r2SCAN run on MgSnN2 in Pna2_1 finished: calculated band gap = 1.6 eV [lab value: MgSnN2 (alloy, Fm-3m): band gap 2.3 eV]
r²SCAN+rVV10 run on As2S9 in R32, (0001)-oriented surface finished: ionization potential = 6.2 eV
PBE0 run on Tl11CuPa4F32 in Cm finished: energy of formation = -2.9 eV per atom
r2SCAN run on Y5Sb4 in Cmce finished: shear modulus = 33 GPa, Young's modulus = 84 GPa
G0W0 with spin-orbit coupling run on Zn2Be8Se7S3 in P1 finished: calculated band gap = 4.2 eV
HSE06 run on wurtzite AgBr finished: calculated least direct gap = 2.42 eV, calculated band gap with spin-orbit coupling = 2.34 eV [lab value: AgBr (Fm-3m): band gap 2.5 eV (powder, UV-vis diffuse reflectance); AgBr (phase not stated): smallest direct gap 4.44 eV (4.2 K, exciton peak plus binding energy, optical absorption)]
r²SCAN+rVV10 run on Ca3PbSnAs2Se2 in P-3m1 finished: energy of formation = -1.4 eV per atom
r2SCAN run on Cu2VBr5 in Cm, (20-1) surface, slab: large finished: adsorption energy of H by r2SCAN = 0.55 eV, adsorption energy of CO by r2SCAN = -0.05 eV, adsorption energy of H less that of CO by r2SCAN = 0.60 eV
r2SCAN run on Ru4GaAl4Ge in Pmma finished: shear modulus = 109 GPa, Young's modulus = 275 GPa
a learned potential, on slabs that it relaxed and DFT didn't run on In4Nb3O6 in P-6m2 finished: mean surface energy of the equilibrium shape, from slabs that a learned potential relaxed and DFT didn't = 0.94 J/m², share of the equilibrium shape on its main form of face, from slabs that a learned potential relaxed and DFT didn't = 50 %, flatness of the equilibrium shape, from slabs that a learned potential relaxed and DFT didn't = 2.5, elongation of the equilibrium shape, from slabs that a learned potential relaxed and DFT didn't = 1, sphericity of the equilibrium shape, from slabs that a learned potential relaxed and DFT didn't = 0.82
r2SCAN run on Bi2Ge3O9 in P6_3/m finished: electronic permittivity by r2SCAN = 3.73
r2SCAN run on Mg2Ir2Zn in Immm finished: bulk modulus = 124 GPa
a fit to the RPA's screening (on r²SCAN's bands) run on BeWO4 in F-43m finished: inverse range of the screening = 1.18 Å⁻¹
r²SCAN+rVV10 run on KBa3Hf3O8F3 in P4/nmm, no spin finished: volume = 15 Å³ per atom
r2SCAN run on In2Ti4N3 in R-3m, neutral In vacancy finished: change of the net moment by a vacancy = 0.00 μB
r2SCAN run on Li4Sr3Si2N6 in C2/m finished: density = 3.91 g/cm³, energy above competing phases = -17 meV/atom, cohesive energy = 4.39 eV/atom
HSE06 run on Hf3Ni3As4 in I-43d finished: calculated band gap = 1.2 eV
r2SCAN run on YThGe2 in Amm2 finished: density = 7.88 g/cm³, energy above competing phases = 92 meV/atom, cohesive energy = 5.31 eV/atom, states at Fermi level = 0.50 per eV per atom
r2SCAN run on Ta2Nb2SnC2 in P6_3/mmc, no spin finished: volume = 15 Å³ per atom
r²SCAN+rVV10 run on Ag2HgGeTeSe3 in Cm finished: shear modulus = 13 GPa, Young's modulus = 34 GPa
r2SCAN run on ThHf2O6 in P-31m finished: density = 8.96 g/cm³, energy above competing phases = 110 meV/atom, cohesive energy = 7.79 eV/atom
r2SCAN run on Ti3Pt25 in P2/m finished: volume = 15 Å³ per atom
r²SCAN+rVV10 run on LuAg3Sb2S6 in R-3 finished: energy of formation = -0.6 eV per atom
r2SCAN run on PbNd6O4(PO4)4 in P-1, (-211) surface, against: InP (remark: 4f levels left out) finished: semilocal ionisation energy = 6.66 eV
HSE06 run on MgSc8In22TcS48 in R3 finished: calculated band gap = 2.0 eV
r²SCAN+rVV10 run on RhSbP in P2_1/c finished: density = 7.71 g/cm³, energy above competing phases = -4 meV/atom, cohesive energy = 4.67 eV/atom
rev-vdW-DF2 run on AuI in Cmcm finished: volume = 31 Å³ per atom [lab value: AuI (P42/ncm): volume 32.48 Å³/atom (diffraction)]
HSE06+D3 run on Nd2SeS2 in Pnma finished: energy of formation = -2.4 eV per atom
r²SCAN+rVV10 run on In2AsP in I-42d finished: bulk modulus = 65 GPa
r2SCAN run on Ag4Ru4O13 in F-43m finished: density = 6.71 g/cm³, cohesive energy = 4.21 eV/atom, states at Fermi level = 0.206 per eV per atom
r2SCAN run on CsMg2(BF4)5 in P-1 finished: mean surface energy of the equilibrium shape = 0.11 J/m², share of the equilibrium shape on its main form of face = 58 %, flatness of the equilibrium shape = 2.73, elongation of the equilibrium shape = 1.03, formation energy of a 5 nm particle = -3.255 eV per atom
r2SCAN run on Co14Al in P42/mnm finished: density = 8.56 g/cm³, energy above competing phases = 94 meV/atom, cohesive energy = 4.63 eV/atom, states at Fermi level = 0.92 per eV per atom